DFT results

Q: What does DFT (r2SCAN) give for Ba₂Re₆S₁₁ [R3̄c, no. 167]?
A: The volume is 20.9 Å³/atom.
Measurements on it find a volume of 20.44 Å³/atom (diffraction).

Q: What does hybrid DFT (HSE06) give for Ga₁₃Sb₈P₅ [I4̄, no. 82]?
A: The calculated band gap is 1.26 eV.

Q: What does r2SCAN+rVV10 give for OsMo2Te4 [P-1]?
A: The density is 8.36 g/cm³, the energy above competing phases is -21 meV/atom and the cohesive energy is 4.66 eV/atom.

Q: What does DFT (r2SCAN) give for the (0001) LuScPdB₃C₃Bi surface [R3, no. 146]?
A: The surface energy is 1.41 J/m2.

Q: What does DFT (r2SCAN) give for KBaSr₂Ca₄Nb₈O₂₄ [Pmmm, no. 47]?
A: The shear modulus is 90 GPa and the Young's modulus is 231 GPa.

Q: What does r2SCAN, at 300 K with vibrations give for BaMgF₄ (barium magnesium tetrafluoride) [Cmc2₁, no. 36]?
A: The volume at 300 K with vibrations by r2SCAN is 14.77 Å³ per atom.
Experimentally, it has a volume of 14.44 Å³/atom (100 K, diffraction).

Task: estimate the hybrid DFT (HSE06) result for TlMn₂InTe₄ [Ima2, no. 46].
Answer: calculated least direct gap 2.04 eV and calculated band gap with spin-orbit coupling 1.77 eV

Task: estimate the MPB, on r2SCAN+rVV10 with the gap of HSE06 result for TiSnO3 [R3m].
Answer: least pitch of two waveguides at 633 nm 630 nm

Q: What does DFT (r2SCAN) give for Hf₂TlC [R3̄m, no. 166]?
A: The bulk modulus is 137 GPa.

Task: estimate the phonons alone in r2SCAN, at 300 K result for RuRh3In4 [Im-3m] (spin-orbit: if heavy).
Answer: phonon-limited resistivity at 300 K in r2SCAN, with any correction for spin-orbit coupling 3.81 μΩ cm and mean free path of electrons at 300 K in r2SCAN, with any correction for spin-orbit coupling 68.7 nm

Task: estimate the hybrid DFT (HSE06) result for Y₄O₄S₃ [Amm2, no. 38] (temperature: 300).
Answer: lattice thermal conductivity in its best direction at 300 K by the Boltzmann equation in HSE06 8.95 W/(m K), mean lattice thermal conductivity with one isotope of each element at 300 K by the Boltzmann equation in HSE06 6.56 W/(m K), share of the heat-carrying phonons' scattering that is by four-phonon collisions at 300 K by the Boltzmann equation in HSE06 5.8 %, free path beyond which half of the heat is carried at 300 K by the Boltzmann equation in HSE06 18.6 nm, lattice thermal conductivity along a at 300 K by the Boltzmann equation in HSE06 7.16 W/(m K) and lattice thermal conductivity along b at 300 K by the Boltzmann equation in HSE06 8.95 W/(m K)

Q: What does r2SCAN+rVV10 give for the (101̄7) LiTaN₂ surface [R3̄m, no. 166]?
A: The surface energy is 1.30 J/m2.